[r2SCAN+rVV10] bismite (Bi₂O₃) (remark: doubtful: it includes the strain energy of another functional's geometry): formation energy = -1.4 eV/atom; vs observed: formation enthalpy = -571 kJ/mol (α, 298 K)
[PBE] N₂TiW [Cm, #8], neutral vacant titanium site (Va_Ti) (site 1 of 2), pure-element reservoirs, 24-atom supercell: formation energy = 3.3 eV
[PBE] Pb₄PtRh(110) [Cmme, #67], 7.6 Å slab: calculated band gap = 0.0 eV
[r2SCAN+rVV10] MoN₂V [P3̄m1, #164] (remark: doubtful: it includes the strain energy of another functional's geometry): formation energy = -1.0 eV/atom
[PET-OMat-S (machine-learned potential)] Al₃GaIn₄Se₁₂ [R3, #146], neutral vacant indium site (Va_In) (site 1 of 4), pure-element reservoirs, 40-atom supercell: formation energy = 3.2 eV
[SevenNet-0 (machine-learned potential)] collapsed tetragonal CaFe2As2 [I4/mmm], (100) surface, 5.9 Å film: surface energy = 1.2 J/m2
[PBE] spinel Y2CdSe4 [Fd-3m]: calculated band gap = 0.6 eV
[PW91] GaIn₂Se₄, neutral vacant indium site (Va_In) (4-fold site) in a sheet, supercell of 28 atoms (remark: doubtful): work function = 5.1 eV
[PET-OMat-S (machine-learned potential)] AlAs₅Ga₃In [Cm, #8], neutral vacant gallium site (Va_Ga) (site 3 of 3), pure-element reservoirs, 30-atom supercell: formation energy = 3.2 eV
[PBE] Au₄CoCuSn₂ [I4mm, #107]: net magnetic moment = 0.2 μB/atom
[PET-OMat-S (machine-learned potential)] AlInN₂(010) [Cm, #8], 8.3 Å slab: surface energy = 1.5 J/m2
[PBEsol] GeN₄Si₂ [Cc, #9], neutral vacant germanium site (Va_Ge), supercell of 28 atoms: net spin moment of the cell = 4 μB, largest spin moment on one atom = 0.480 μB
[MACE-MPA-0 (machine-learned potential)] paradamite (AsHO₅Zn₂): volume = 12 Å³/atom; vs observed: volume = 11.64 Å³/atom (diffraction)
[PBE0] MgS₃Zn₂ [P3m1, #156], neutral zinc-on-magnesium antisite (Zn_Mg), supercell of 24 atoms: calculated widest gap near the Fermi level = 4.242 eV, calculated gap between filled and empty levels = 4.242 eV
[PBEsol] MnCoNi2B2 [Fmm2], (110) surface, 3.6 Å film: surface energy = 2.8 J/m2
[PBEsol] GeLa₂Li₂Si₂ [Cmc2₁, #36]: volume = 21 Å³/atom